Computed values

Crystal  Space group  Case  measured  Functional  Remark  Result
Co3 Cu1 Ni4  P3m1, #156  (10-10) in-plane biaxial strain of -1%  -  PBEsol  -  lattice constant c 15.93 Å; density 9.498 g/cm³; mean distance to the nearest neighbour 2.417 Å; shortest distance from Cu to its first shell of neighbours 2.432 Å; longest distance from Cu to its first shell of neighbours 2.504 Å; strain normal to the (10-10) plane 0.808 %
Bi1 Na1 O6 Zr2  R3, #146  (10-10) in-plane biaxial strain of +1%  -  r2SCAN  -  lattice constant c 14.55 Å; density 6.122 g/cm³; mean distance to the nearest neighbour 2.116 Å; shortest distance from Zr to its first shell of neighbours 2.021 Å; longest distance from Zr to its first shell of neighbours 2.237 Å; strain normal to the (10-10) plane -0.658 %
K1 La1 O6 Sn2  P4/mmm, #123  (100) in-plane biaxial strain of +1.6%  -  PBEsol  -  lattice constant c 8.307 Å; density 6.196 g/cm³; mean distance to the nearest neighbour 2.201 Å; shortest distance from La to its first shell of neighbours 2.686 Å; longest distance from La to its first shell of neighbours 2.873 Å; strain normal to the (100) plane -0.882 %
Fe1 Mn2 Ni1  P4/mmm, #123  (100) in-plane biaxial strain of -0.75%  -  PBEsol  -  lattice constant c 5.553 Å; density 8.334 g/cm³; mean distance to the nearest neighbour 2.430 Å; shortest distance from Ni to its first shell of neighbours 2.460 Å; longest distance from Ni to its first shell of neighbours 2.460 Å; strain normal to the (100) plane 1.032 %
rutile (titanium dioxide)  -  (100) in-plane biaxial strain of +2.4%  unstrained TiO2 (rutile, P42/mnm): a = 4.584, c = 2.953 Å, density 4.25 g/cm³  PBEsol  -  lattice constant c 3.013 Å; density 4.198 g/cm³; mean distance to the nearest neighbour 1.966 Å; shortest distance from O to its first shell of neighbours 1.966 Å; longest distance from O to its first shell of neighbours 1.979 Å; strain normal to the (100) plane -2.988 %
ScTaO4 (scandium tantalate)  P-4m2, #115  -  -  PBEsol  doubtful  lattice constant c 5.148 Å; mean distance from the Sc site to its 4 nearest neighbours 2.052 Å
Hf2 O8 Si1 Sn1  I-4m2, #119  (100) in-plane biaxial strain of +2%  -  PBE  -  lattice constant c 6.545 Å; density 7.022 g/cm³; mean distance to the nearest neighbour 1.860 Å; shortest distance from Hf to its first shell of neighbours 2.058 Å; longest distance from Hf to its first shell of neighbours 2.298 Å; strain normal to the (100) plane -1.684 %
In1 La3  P63/mmc, #194  (10-10) in-plane biaxial strain of -2.4%  -  PBEsol  -  lattice constant c 5.426 Å; density 7.343 g/cm³; mean distance to the nearest neighbour 3.249 Å; shortest distance from La to its first shell of neighbours 3.197 Å; longest distance from La to its first shell of neighbours 3.863 Å; strain normal to the (10-10) plane 2.395 %
Cd1 F6 Sn1  R-3, #148  (0001) in-plane biaxial strain of +1.5%  unstrained Cd1 F6 Sn1 (R-3): a = 5.37, c = 14.47 Å (diffraction)  PBE  -  lattice constant c 14.61 Å; density 4.141 g/cm³; mean distance to the nearest neighbour 2.032 Å; shortest distance from Cd to its first shell of neighbours 2.256 Å; longest distance from Cd to its first shell of neighbours 2.256 Å; strain normal to the (0001) plane -0.960 %
Na2 O6 Ti1 W1  R3, #146  uniaxially strained by -1% along [11-20]  -  PBE  -  lattice constant c 13.59 Å; density 5.344 g/cm³; mean distance to the nearest neighbour 1.964 Å; shortest distance from O to its first shell of neighbours 1.831 Å; longest distance from O to its first shell of neighbours 2.083 Å; mean transverse strain 0.344 %
BaFe2P2  I4/mmm  -3% biaxial strain in the (100) plane  unstrained BaFe2P2 (I4/mmm): a = 3.84, c = 12.442 Å  PBEsol  -  lattice constant c 11.77 Å; density 6.183 g/cm³; mean distance to the nearest neighbour 2.375 Å; shortest distance from Fe to its first shell of neighbours 2.157 Å; longest distance from Fe to its first shell of neighbours 2.200 Å; strain normal to the (100) plane 1.964 %
AuInSn2  P4mm  +0.5% biaxial strain in the (001) plane  -  PBEsol  -  lattice constant c 8.083 Å; density 9.766 g/cm³; mean distance to the nearest neighbour 3.044 Å; shortest distance from Au to its first shell of neighbours 2.959 Å; longest distance from Au to its first shell of neighbours 3.404 Å; strain normal to the (001) plane -0.695 %
Zr2CH  R-3m, #166  -  -  PBEsol  doubtful  lattice constant c 15.68 Å
Ge1 Si1  P-6m2, #187  uniaxially strained by +1.6% along [11-20]  -  PBE  -  lattice constant c 13.01 Å; density 3.769 g/cm³; mean distance to the nearest neighbour 2.420 Å; shortest distance from Si to its first shell of neighbours 2.391 Å; longest distance from Si to its first shell of neighbours 2.438 Å; mean transverse strain -0.357 %
Sn3Si  P-4m2  -1.5% biaxial strain in the (100) plane  -  PBE  -  lattice constant c 6.277 Å; density 5.058 g/cm³; mean distance to the nearest neighbour 2.696 Å; shortest distance from Sn to its first shell of neighbours 2.650 Å; longest distance from Sn to its first shell of neighbours 2.821 Å; strain normal to the (100) plane 1.023 %
Cu2 Ga1 O8 Sc3  R-3m, #166  (11-20) in-plane biaxial strain of -1.5%  -  PBE  -  lattice constant c 14.55 Å; density 4.680 g/cm³; mean distance to the nearest neighbour 2.028 Å; shortest distance from Cu to its first shell of neighbours 1.962 Å; longest distance from Cu to its first shell of neighbours 2.055 Å; strain normal to the (11-20) plane 1.627 %
Ge1 S4 Si1  I-4, #82  uniaxially strained by +3.6% along [110]  -  PBE  -  lattice constant c 8.730 Å; density 2.551 g/cm³; mean distance to the nearest neighbour 2.168 Å; shortest distance from S to its first shell of neighbours 2.149 Å; longest distance from S to its first shell of neighbours 2.264 Å; mean transverse strain -0.780 %
defect chalcopyrite zinc thiogallate  -  uniaxially strained by -0.5% along [100]  unstrained ZnGa2S4 (defect chalcopyrite, I-4): a = 5.274, c = 10.44 Å (298 K, structure uncertain); unstrained ZnGa2S4 (thiogallate, I-4): density 3.8 g/cm³  r2SCAN  -  lattice constant c 10.41 Å; density 3.788 g/cm³; mean distance to the nearest neighbour 2.292 Å; shortest distance from Ga to its first shell of neighbours 2.283 Å; longest distance from Ga to its first shell of neighbours 2.287 Å; mean transverse strain 0.160 %
Te3 Tl5  I4/mcm, #140  (100) in-plane biaxial strain of -1%  unstrained Te3 Tl5 (Cr5B3 type, I4/mcm): density 9.29 g/cm³ (X-ray density, X-ray diffraction); unstrained Te3 Tl5 (I4/mcm): a = 8.93, c = 12.598 Å (X-ray diffraction)  PBEsol  -  lattice constant c 12.58 Å; density 9.627 g/cm³; mean distance to the nearest neighbour 3.146 Å; shortest distance from Tl to its first shell of neighbours 3.145 Å; longest distance from Tl to its first shell of neighbours 4.011 Å; strain normal to the (100) plane 0.821 %
Al1 In3 O6  R3, #146  (10-10) in-plane biaxial strain of -2%  -  PBE  -  lattice constant c 13.98 Å; density 6.639 g/cm³; mean distance to the nearest neighbour 1.995 Å; shortest distance from In to its first shell of neighbours 2.102 Å; longest distance from In to its first shell of neighbours 2.326 Å; strain normal to the (10-10) plane 1.702 %
Cd3S2Se  P3m1  -3% biaxial strain in the (10-10) plane  -  PBEsol  -  lattice constant c 19.82 Å; density 5.312 g/cm³; mean distance to the nearest neighbour 2.516 Å; shortest distance from S to its first shell of neighbours 2.496 Å; longest distance from S to its first shell of neighbours 2.528 Å; strain normal to the (10-10) plane 3.476 %
MnTe (manganese telluride)  P63/mmc, #194  (11-20) in-plane biaxial strain of +1%  unstrained MnTe (NiAs type, P63/mmc): a = 4.13, c = 6.73 Å  PBEsol  doubtful  lattice constant c 6.303 Å
Mg5 O6 Zn1  P31m, #157  (10-10) in-plane biaxial strain of +1%  -  r2SCAN  -  lattice constant c 5.133 Å; density 3.292 g/cm³; mean distance to the nearest neighbour 1.971 Å; shortest distance from Mg to its first shell of neighbours 1.966 Å; longest distance from Mg to its first shell of neighbours 1.989 Å; strain normal to the (10-10) plane -0.971 %
N3 Sc2 Y1  P4/mmm, #123  (100) in-plane biaxial strain of +0.75%  -  PBEsol  -  lattice constant c 13.89 Å; density 4.930 g/cm³; mean distance to the nearest neighbour 2.255 Å; shortest distance from Sc to its first shell of neighbours 2.191 Å; longest distance from Sc to its first shell of neighbours 2.392 Å; strain normal to the (100) plane -0.356 %
Al3 In1 O6  R3, #146  (10-10) in-plane biaxial strain of +0.75%  -  PBEsol  -  lattice constant c 13.44 Å; density 5.032 g/cm³; mean distance to the nearest neighbour 1.907 Å; shortest distance from In to its first shell of neighbours 2.068 Å; longest distance from In to its first shell of neighbours 2.292 Å; strain normal to the (10-10) plane -0.511 %
AuCuSn2  P-3m1  -2.4% biaxial strain in the (10-10) plane  unstrained AuCuSn2 (P-3m1): a = 4.26, c = 5.269 Å (single crystal, X-ray diffraction)  PBE  -  lattice constant c 5.207 Å; density 9.819 g/cm³; mean distance to the nearest neighbour 2.681 Å; shortest distance from Cu to its first shell of neighbours 2.604 Å; longest distance from Cu to its first shell of neighbours 2.788 Å; strain normal to the (10-10) plane 3.004 %
Al1 Co1 Ni1  P3m1, #156  (10-10) in-plane biaxial strain of -1.5%  -  PBEsol  -  lattice constant c 5.757 Å; density 7.138 g/cm³; mean distance to the nearest neighbour 2.428 Å; shortest distance from Co to its first shell of neighbours 2.425 Å; longest distance from Co to its first shell of neighbours 2.617 Å; strain normal to the (10-10) plane 1.353 %
Ag1 Cl6 Cs2 Sc1  P4/mmm, #123  (001) in-plane biaxial strain of +0.75%  -  PBEsol  doubtful  lattice constant c 10.84 Å
As1 Be1 Li1  P4/nmm, #129  uniaxially strained by +2% along [100]  unstrained As1 Be1 Li1 (P4/nmm): a = 3.749, c = 6.219 Å (X-ray diffraction); unstrained As1 Be1 Li1 (ZrSiS type, P4/nmm): density 3.41 g/cm³ (single crystal)  LDA  -  lattice constant c 6.042 Å; density 3.613 g/cm³; mean distance to the nearest neighbour 2.391 Å; shortest distance from As to its first shell of neighbours 2.292 Å; longest distance from As to its first shell of neighbours 2.322 Å; mean transverse strain -0.223 %
TaNb3N4  P-6m2  +1.6% uniaxial strain along [11-20]  -  PBE  -  lattice constant c 11.13 Å; density 9.899 g/cm³; mean distance to the nearest neighbour 2.206 Å; shortest distance from Nb to its first shell of neighbours 2.205 Å; longest distance from Nb to its first shell of neighbours 2.234 Å; mean transverse strain -0.390 %
LiPd  P-6m2  -1.5% biaxial strain in the (10-10) plane  unstrained LiPd (P-6m2): a = 2.751, c = 4.227 Å (diffraction)  PBEsol  -  lattice constant c 4.080 Å; density 7.120 g/cm³; mean distance to the nearest neighbour 2.568 Å; shortest distance from Pd to its first shell of neighbours 2.568 Å; longest distance from Pd to its first shell of neighbours 2.753 Å; strain normal to the (10-10) plane 1.063 %
Mo1 O12 W3  P4, #75  (001) in-plane biaxial strain of +1.5%  -  PBE  doubtful  lattice constant c 8.041 Å; strain normal to the (001) plane -0.997 %